DFT results

| Compound | Space group | System | Theory | Result | expt. |
|---|---|---|---|---|---|
| TaMoN | R3m | - | DFT (PBE) | volume 12.8 Å³/atom | TaMoN (P4/nmm): volume 12.34 Å³/atom (diffraction) |
| CSi₃ | R3m, #160 | - | MACE-MPA-0 (machine-learned potential) | volume 14.7 Å³/atom | - |
| WMoSeTe₃ | P3m1, #156 | -0.8% equibiaxial strain in (0001) | rev-vdW-DF2 | volume 23.8 Å³/atom | - |
| CuAu-ordered InGaSb₂ | - | +1% uniaxial deformation along [110] | DFT (PBEsol) | energy relative to the unstrained cell 0.354 meV/atom; uniaxial stress, positive in tension 0.419 GPa | - |